triiron aluminide (space group I4/mmm), (100) face, 4.0 Å film | r2SCAN | average DOS within approximately ±0.2 eV of the Fermi level 0.737 states/eV per atom | spin polarization P close to the Fermi level -36.89 % | largest single-site spin moment (m_max) 2.754 Bohr magnetons
MgCuSb (space group Cmc21), Sn-on-Sb substitution, 1 in 8 | PBEsol | substitution energy 0.13 eV
GaSnBi, film, in (110) orientation,, about 12 Å thick, with Zn for the outermost Ga | PBEsol | nearest-neighbor distance averaged over all atoms 2.958 Å | separation of the outermost nuclei along the surface normal 9.605 Å | substituent–host NN distance in the slab 2.854 Å
cubic hafnium pyrovanadate (space group Pa-3) | PBEsol | unit-cell edge length a 8.879 Å; vs measured: a = 8.753 Å (diffraction)
NiCu3 (space group R-3m) | r2SCAN | average DOS within approximately ±0.4 eV of the Fermi level 0.596 states/eV per atom
Ru3CoAl4 (space group P4/mmm), Fe-on-Co substitution, 1 in 4 | PBEsol | substitution energy 0.52 eV
MgNi2Si2 (space group I4/mmm), (100) face, 5.7 Å film | HSE06 | vacuum work function 4.48 eV
VSn (space group P6/mmm), (10-10) face, 12.5 Å film | r2SCAN | nearest-neighbor distance averaged over all atoms 2.618 Å | distance between the top and bottom atomic planes of the slab 11.00 Å | shortest interatomic distance d_min 2.325 Å
Cd3Zn2S3Te2 (space group I-4m2), (100) face, 6.3 Å film | HSE06 | calculated bandgap energy 1.87 eV
AgCu3 (space group Imma), (001) face, 7.4 Å film | HSE06 (remark: doubtful) | average DOS within approximately ±0.2 eV of the Fermi level 0.294 states/eV per atom
LiH2AsOF6 (space group Imma), neutral vacancy on the H sublattice, 44-atom cell, from the pure elements | AM05 (remark: doubtful: it includes the strain energy of another functional's geometry) | defect formation enthalpy ΔHf 3.65 eV
CaZnO2 (space group Pmmn) | PBEsol | calculated bandgap energy 2.48 eV